With PET-MAD-S 1.6 (machine-learned potential), we obtain for In4Al2As3Sb3 (P3m1) an atomic volume of 30 Å^3/atom.
Calculations on MnCo2In (Fm-3m, #225) with revTPSS yield a magnetic moment of 1.2 Bohr magnetons per atom.
With r2SCAN, we obtain for ZrGeO4 (Cmmm, #65) an atomic volume of 11 Å^3/atom. As measured, ZrGeO4 (I41/a) has a volume of 10.41 Å³/atom (diffraction).
With PBEsol, we obtain for B2 NiMn (Pm-3m, #221) (uniaxially strained by +1.5% along [001]) (remark: without LO-TO splitting) an ω_max(Γ) of 261 cm^-1.
With HISS, we obtain for SrLiAuGeS2Se2 (P1, #1) a S-wave velocity of the polycrystalline material of 1.774 km s⁻¹ and a Debye temperature from elastic constants of 204.7 K.
Calculations on RbMgAs3O6 (R3, #146) with r2SCAN yield a formation energy of -1.6 eV/atom.
Calculations on FeNi2Te4 (C2/m, #12) (+1% (001) biaxial strain) with rMS-RPBEl yield a theoretical bandgap energy of 0.0 eV.
Calculations on TiGaSi (Cmcm, #63) with HSE06 yield a wavenumber of the lowest-lying optical phonon at the Brillouin zone centre (negative if imaginary) of 106.9 cm^-1.